crystal	symmetry	case	experimental value	method	result
CsPbI2Br	Pmmm, No. 47	initial space group P21/m	-	DFT (PBE)	energy per atom referenced to the Pmmm structure 0.00 meV/atom
silica	P6_422, No. 181	+1.6% (0001) biaxial strain, out-of-plane dimension fixed	unstrained SiO2 (P42/mnm): optical gap 8.75 eV (single crystal, 290 K, optical absorption threshold)	GLLB-SC	theoretical Eg^dir 9.678 eV
cadmium germanium phosphide	R3m, No. 160	under biaxial strain of +1.5% in the (0001) plane	-	DFT (PBEsol)	density of electronic states g(E) within roughly 0.2 eV on either side of the Fermi level 0.248 states/eV per atom; total energy per atom referenced to zero strain 3.570 meV/atom; mean biaxial stress (tension positive) 1.752 GPa
La2ScAlO6	I4/m, No. 87	-2% [100] uniaxial strain	-	MACE-MPA-0 (machine-learned potential)	total energy per atom referenced to zero strain 3.541 meV/atom; σ_uniaxial (tensile > 0) -4.688 GPa